Calculations on Cs2LiScCl6 (P-3m1) with r2SCAN+rVV10 yield a volume per atom of 27.4 Å3/atom. As measured, Cs2LiScCl6 (R-3m) has a volume of 27.66 Å³/atom (diffraction).